InBN₂ (P-6m2) | LDA | average volume per atom: 13.5 Å³ per atom
WMo₇N₈ (P3m1), -4.5% biaxial strain in the (0001) plane, other dimensions held | PBE | calculated Eg: 0.00 eV
Fe₂CoNi (P4/mmm), +1% biaxial strain in the (001) plane, other dimensions held | LDA (remark: doubtful) | direction-averaged in-plane stress σip (positive for tension): 5.155 GPa
FeIr₆Au (P4/mmm) | MACE-MPA-0 (machine-learned potential) | bulk modulus: 305 GPa
2H-tin disulfide, +2% biaxial strain in the (0001) plane | HSE06@PBE | calculated smallest valence-to-conduction band gap at the same k-point: 2.018 eV; vs experimental value: unstrained SnS2 (P-3m1): smallest direct gap 2.88 eV (optical measurement)
Bi₂Sb₂Se₃STe₂ (R3m) | r²SCAN+rVV10 | hole conductivity effective mass (directional harmonic mean): 0.149 mₑ
InGaSe₂ (I222) | PBE (remark: doubtful: it includes the strain energy of another functional's geometry) | formation energy: -0.43 eV atom⁻¹
ZrTi2NiSi4 (Pm), +1.5% shear strain between [100] and [010] | PET-OMat-S (machine-learned potential) | strain energy per atom: 0.604 meV per atom | shear stress component: 0.861 GPa
kyawthuite (bismuth antimonate) (C2/c) | PBEsol (remark: without LO-TO splitting) | maximum zone-center phonon frequency (no LO-TO splitting): 745 cm-1; vs experimental value: highest zone-centre phonon 783 cm⁻¹ (powder, Raman)
Ca3GeAs (Pm-3m) | PBE | Drude plasma energy ħω_p averaged over directions: 2.166 eV | mean ρ0 × λ over crystal directions: 22.58 10⁻¹⁶ Ω m² | Poisson's ratio (Hill): 0.256 | polycrystalline longitudinal elastic wave velocity vl: 4.641 km s⁻¹ | transverse acoustic velocity vT in polycrystalline form: 2.659 km s⁻¹ | Debye temperature ΘD from the average sound velocity: 273.2 K
InBiOF₅ (C2/m) | SevenNet-0 (machine-learned potential) | wavenumber of the lowest-lying optical phonon at the Brillouin zone centre (negative if imaginary): -78.48 cm-1
cesium calcium hydride (CsCaH₃) (Pm-3m) | PBEsol | wavenumber of the lowest-lying optical phonon at the Brillouin zone centre (negative if imaginary): 114.1 cm-1 | mean clamped-ion dielectric constant: 3.666 | orientationally averaged refractive index in the long-wavelength limit: 1.915 | refractive index difference ne − no: 0.000
KCuTeN2 (P-4m2) | optB88-vdW | calculated Eg: 0.00 eV
Sc₅InN₆ (C2/m) | PBEsol | average volume per atom: 11.5 Å³ per atom
InGa₄Sb₅ (R3m), -1% biaxial strain in the (0001) plane | vdW-DF2 | calculated Eg: 0.00 eV
W3MoSe6Te2 (Pmm2), +3.6% shear strain between [010] and [001] | PBE+D3(BJ) | electron band mass: 0.67 mₑ
hexagonal chromium disilicide, +2.4% uniaxial strain along [0001] | r2SCAN | mean ε_trans: -0.496 %
Na2CO3 (C2/m), +1% uniaxial strain along [001] | PBE+D3 | strain energy per atom: 0.180 meV per atom | applied uniaxial stress (σ > 0 for tension): 0.488 GPa
germanium telluride (GeTe), sheet | HSE06@PBE | electron affinity: 3.15 eV
ZrTi₄N₅ (I4/m), +2% biaxial strain in the (001) plane, other dimensions held | MACE-MPA-0 (machine-learned potential) | strain energy per atom: 14.10 meV per atom | direction-averaged in-plane stress σip (positive for tension): 10.39 GPa
zinc-blende hafnium carbide (F-43m), +1.2% uniaxial strain along [111] | PBE0@PBE (remark: doubtful: the step to a band edge, which was taken from another method's bands, may not hold here) | calculated smallest valence-to-conduction band gap at the same k-point: 1.500 eV
Rh₄PbAs (R-3m) | PBEsol | formation energy: -0.03 eV atom⁻¹
SnPbTeSe (P1) | PET-OMAD-S (machine-learned potential) | formation energy: -0.39 eV atom⁻¹
RuIr (P4/mmm), +1.5% shear strain between [001] and [110] | PBEsol | mean distance to the closest neighbouring atom: 2.666 angstrom | minimum first-shell distance around Ir: 2.666 angstrom | longest Ir bond length in the first coordination shell: 2.707 angstrom